compound  space group  case  functional  remark  result  measured
chernovite-(Y) (YAsO4)  -  -  DFT-PBEsol  -  second-order elastic constant C33 318.5 GPa; second-order elastic constant C44 62.08 GPa; Poisson's ratio ν_H in the Hill approximation 0.318; longitudinal sound velocity v_l (polycrystalline) 6.637 km/s; isotropic aggregate V_S 3.430 km/s; Debye temperature (elastic) 485.0 K  -
TiWN  P3m1  -  DFT (LDA)  -  heat of formation -1.07 eV/atom  -
Li3In2  R-3m, no. 166  -  DFT-PBEsol  -  average volume per atom 18.4 Å3/atom  volume 19.18 Å³/atom (diffraction)
Ti2Mo  P-3m1  -  PET-MAD-S 1.6 (machine-learned potential)  -  average volume per atom 16.4 Å3/atom  -
rock-salt ScSb  Fm-3m  -  DFT-PBEsol  -  bulk modulus B_0 72 GPa  bulk modulus 58 GPa (powder, synchrotron X-ray diffraction under pressure)
SnN3  R-3m, no. 166  -  PET-OMAD-S (machine-learned potential)  without LO-TO splitting  highest-frequency Γ mode without LO–TO splitting 979 cm-1  -
NaCl-type HfC  -  -  DFT-PBEsol  -  average volume per atom 12.2 Å3/atom  -
theta-Al2Cu  -  -  PET-OMAD-S (machine-learned potential)  without LO-TO splitting  highest-frequency Γ mode without LO–TO splitting 318 cm-1  -
α-quartz SiO2  -  biaxially strained by +3% in the (0001) plane, cell otherwise fixed  DFT-PBEsol  -  mean NN distance 1.622 Å; shortest O nearest-neighbour distance 1.622 Å; distance from oxygen to the furthest atom in its first coordination sphere 1.623 Å  -
hcp Sc  P63/mmc, no. 194  -  DFT-PBEsol  -  second-order elastic constant C13 29.67 GPa; second-order elastic constant C33 105.7 GPa; second-order elastic constant C44 32.52 GPa; Poisson's ratio ν_H in the Hill approximation 0.250; longitudinal sound velocity v_l (polycrystalline) 5.717 km/s; isotropic aggregate V_S 3.301 km/s  C13 29.4 GPa (hcp, single crystal, 298 K), C33 107 GPa (hcp, 300 K), C44 27.7 GPa (hcp, single crystal, 298 K), Poisson's ratio 0.269, longitudinal speed of sound 5.57 km/s (polycrystal, transducer transit time), transverse speed of sound 3.07 km/s (polycrystal, transducer transit time)
rock-salt PbTe  Fm-3m, no. 225  biaxially strained by +1% in the (001) plane  GFN1-xTB (tight binding)  -  average volume per atom 30.8 Å3/atom  unstrained PbTe (Fm-3m): volume 33.90 Å³/atom (diffraction)
L21 ScCu2In  -  -  PET-OMAD-S (machine-learned potential)  -  arithmetic mean of the Voigt and Reuss shear moduli 46.33 GPa; aggregate Young's modulus Y (VRH) 120.6 GPa; second-order elastic constant C11 132.5 GPa; second-order elastic constant C12 85.58 GPa; second-order elastic constant C44 72.89 GPa; Poisson's ratio ν_H in the Hill approximation 0.301  -
CsN2  I4/mmm, no. 139  -  DFT-PBE  -  average DOS within approximately ±0.2 eV of the Fermi level 0.662 states/eV per atom; mean Fermi velocity ⟨v_F⟩ 3.643 10⁵ m/s  -
VMoC  I-4m2, no. 119  -  DFT-PBEsol  without LO-TO splitting  highest-frequency Γ mode without LO–TO splitting 800 cm-1  -
AlN  F-43m, no. 216  -  PBEsol on HSE06 bands+SOC  -  μ_p at 300 K (isotropic average) 26.30 cm²/(V s)  AlN (wurtzite, P63mc): hole mobility 14 cm²/(V s) (300 K, intrinsic)
Sr2N  R-3m, no. 166  -  DFT-PBEsol  -  theoretical bandgap 0.00 eV  -
Sr2ZnAs2  I4/mmm, no. 139  -  DFT-r2SCAN  -  heat of formation -1.05 eV/atom  -
NbRuRhAl  P4mm  -  PBEsol+SOC  -  average DOS within approximately ±0.2 eV of the Fermi level 0.643 states/eV per atom; mean Fermi velocity ⟨v_F⟩ 3.979 10⁵ m/s  -
In2AlPAs2  I-4m2, no. 119  -  DFT-PBEsol  -  m_e* 0.05 m_0  -
MoC2  P6/mmm, no. 191  in the MoB2 lattice  DFT-r2SCAN  -  mean NN distance 1.965 Å; mean C-site bond distance (CN = 3) 1.743 Å  -
zinc-blende BeS  F-43m, no. 216  -  r²SCAN0  -  theoretical minimum vertical band gap 7.917 eV  -
Li4ClF3  Pm-3m  -  DFT-PBEsol  -  average volume per atom 10.5 Å3/atom  -
AlB2-type TiB2  -  -  DFT-PBE  -  heat of formation -1.06 eV/atom  formation enthalpy -1.01 eV/atom (hexagonal)
CdZn3O4  P-43m, no. 215  -  DFT-PBEsol  -  arithmetic mean of the Voigt and Reuss shear moduli 30.15 GPa; aggregate Young's modulus Y (VRH) 84.20 GPa; second-order elastic constant C11 155.7 GPa; second-order elastic constant C12 125.2 GPa; second-order elastic constant C44 47.43 GPa  -
B19 MgCd  -  -  DFT-PBEsol  -  average DOS within approximately ±0.4 eV of the Fermi level 0.297 states/eV per atom; arithmetic mean of the Voigt and Reuss shear moduli 22.15 GPa; aggregate Young's modulus Y (VRH) 58.10 GPa; Poisson's ratio ν_H in the Hill approximation 0.311; longitudinal sound velocity v_l (polycrystalline) 3.819 km/s; isotropic aggregate V_S 1.998 km/s  -
c-BAs  -  uniaxial strain ∥ [001]: +2.4%, transverse dimensions constant  GW (G0W0 from PBE)  -  theoretical minimum vertical band gap 3.954 eV  unstrained BAs (zinc blende, F-43m): smallest direct gap 4.12 eV (300 K, spectroscopic ellipsometry)
NaNCO  R3m, no. 160  biaxially strained by +1.2% in the (0001) plane  HSEsol  -  theoretical bandgap 5.87 eV  -
hcp Ag  P63/mmc  started as hcp  optB86b-vdW  doubtful  mean Fermi velocity ⟨v_F⟩ 12.66 10⁵ m/s; energy relative to fcc 1.12 meV/atom  -
IrPt3  Pm-3m, no. 221  -  DFT (LDA)  doubtful: it includes the strain energy of another functional's geometry  heat of formation 0.08 eV/atom  -
B2AlN3  Imm2, no. 44  -  DFT (LDA)  -  m_e* 0.40 m_0  -
hexagonal HfB2  -  under 5 GPa pressure  DFT-PBEsol  -  intrinsic resistivity at 300 K 4.4 μΩ-cm  HfB2 (hexagonal, P6/mmm) at ambient pressure: resistivity 9 μΩ cm
hydrophilite (CaCl2)  -  -  DFT (LDA)  -  average volume per atom 25.8 Å3/atom  volume 28.09 Å³/atom (diffraction)